Calculated properties

Crystal  Space group  System  Method  Remark  Computed band gap Eg [eV]  lab value
SrAl4O7 (strontium dialuminate)  C2/c  -  DD-r2SCANH with spin-orbit coupling  -  7.78  SrAl4O7 (C2/c): optical gap 5.11 eV (powder, doped with 15% Dy3+, combustion synthesis, UV absorption)
BaMgP2O7 (barium magnesium pyrophosphate)  P21/c  -  r2SCAN  -  6.18  -
ordered Mg0.2Zn0.8S  P3m1  -  r2SCAN+rVV10  -  2.80  -
Cs2InCl5  Pnma  -  HSE06  -  4.29  -
MgTiN2  R-3m  -  GW (G0W0@r2SCAN)  -  1.33  -
La3BiS6  R-3  -  HSE06 with spin-orbit coupling  -  2.33  -
Pa15SnN16  Im-3m  -  r2SCAN  -  0.00  -
PtSn7W8O32  C2  -  r2SCAN  -  1.36  -
Ag2CdGeTeSe3  Cm  -  HSE06  -  0.69  -
CrZr3S8  R-3m  -  r2SCAN+rVV10  -  0.00  -
Lu2IrIn  P4/mmm  -  r2SCAN+rVV10  -  0.00  -
K2Cu2ThS4  C2/m  -  DD-r2SCANH with spin-orbit coupling  -  2.44  optical gap 2.17 eV (at an unstated temperature, by optical spectroscopy)
BiGa2S4  P4/nnc  -  DD-r2SCANH with spin-orbit coupling  -  2.76  -
Cs4Fe2O5  C2/c  -  HSE06  -  3.85  -
SrB2S4  P21/c  -  HSE06  -  3.79  -
Li2HfO3  C2/c  -  HSE06  -  6.02  -
Mg8Al8O7N8Se  P1  -  HSE06  -  4.09  -
Ag2CuAsS4  I-4  -  an optimally tuned hybrid with spin-orbit coupling  -  1.36  -
cubic hafnium oxide  Fm-3m  start: HSE06  G0W0@HSE06 with spin-orbit coupling  -  6.24  HfO2 (phase not stated): band gap 6.0 eV (gate oxide)
MnPd4Al3  R-3m  -  r2SCAN  -  0.00  -
MgSnSb2  I-42d  -  HSE06  -  0.98  -
CdUO4 (cadmium uranate)  R-3m  -  r2SCAN  -  2.26  -
pyrite-type magnesium ditelluride  -  -  HSE06  -  1.85  -
Hg27S26Br  F-43m  -  HSEsol  -  0.00  -
KLi3SiO4  I4/m  -  DD-r2SCANH  -  9.09  -
Ba3NiO4  R-3c  -  HSE06  -  3.64  -
SrWN3  P1  -  DD-RSH-CAM with spin-orbit coupling  -  2.15  -
Ba4Zr3TiO12  Im-3m  -  HSE06  -  4.17  -
Sr2Pt2Sn  Fdd2  -  r2SCAN  -  0.00  -
Ag2PbSe2  P-3m1  -  HSE06  -  0.96  -
TbZn3P3  P63/mmc  -  HSE06  4f levels left out  0.71  -
ordered Mg0.5Cd0.5Te0.25Se0.75  C2  -  HSE06  -  2.38  -